Simulation summary

ZnWO4 (zinc tungstate) (space group I41/a, tetragonal) by DFT-HSE06 => mean atomic volume 11.7 Å³ per atom; vs expt.: ZnWO4 (P2/c): volume 11.07 Å³/atom (293 K, diffraction)
GeMgO6Te (space group P312, trigonal) by DFT-HSE06 => conduction-band effective mass 0.37 mₑ